Computed values

Crystal; Symmetry; Theory; Result; observed
V₆AuGe; Pm3̄, #200; r²SCAN; "absorption cross section per unit volume of a small sphere in water from 400 to 700 nm 11 μm²/μm³; absorption cross section per unit volume of a small sphere in water from 700 to 1350 nm 3.4 μm²/μm³"; -
tetragonal KN₃; -; r²SCAN; average volume per atom 16.3 Å³/atom; volume = 16.62 Å³/atom (diffraction)